Q: What does r²SCAN give for Sc2PdSi2 (space group P4/mbm)?
A: The mean atomic volume is 16.9 A^3/atom.

Q: What does GFN1-xTB (tight binding) give for NbMoS3Se (space group P3m1) (-1.5% strain applied along the [11-20] axis) (remark: doubtful: it relaxed to a cell whose proportions differ from the given one's by over 8%)?
A: The mean atomic volume is 17.1 A^3/atom.

Q: What does HSE give for Ni8AgAu (space group P2/m) (remark: doubtful: the cell isn't fully relaxed)?
A: The mean atomic volume is 12.8 A^3/atom.

Q: What does PET-OMat-S+D3(BJ) (machine-learned potential) give for AsCl2Br (space group P1) (at 2 GPa)?
A: The mean atomic volume is 26.3 A^3/atom.

Task: estimate the HSE result for LaAu4Pd (space group F-43m).
Answer: mean atomic volume 20.0 A^3/atom

Q: What does r²SCAN+D3(BJ) give for IrIn6 (space group P4/mmm) (-3% (001) biaxial strain)?
A: The mean atomic volume is 23.0 A^3/atom.

Q: What does SevenNet-0 (machine-learned potential) give for Zn6Te5O (space group Pm)?
A: The mean atomic volume is 26.6 A^3/atom.

Task: estimate the optB88-vdW result for Cu6SnWSe4S4 (space group Imm2).
Answer: mean atomic volume 22.0 A^3/atom

Q: What does r²SCAN give for Mg4Ta2O9 (space group P63/m)?
A: The mean atomic volume is 11.1 A^3/atom.
In experiments on Mg4Ta2O9 (P-3c1), the volume is 10.82 Å³/atom (diffraction).

Q: What does GFN1-xTB (tight binding) give for ordered Si0.5Sn0.5 (space group P-4m2)?
A: The mean atomic volume is 27.0 A^3/atom.

Q: What does SCAN+rVV10 give for ordered Ba2Si0.5Ge0.5Te4 (space group Pm)?
A: The mean atomic volume is 37.7 A^3/atom.

Task: estimate the GGA-PBEsol result for ordered FrMnBr2.5Cl0.5 (space group Amm2) (remark: not the ground state).
Answer: mean atomic volume 31.7 A^3/atom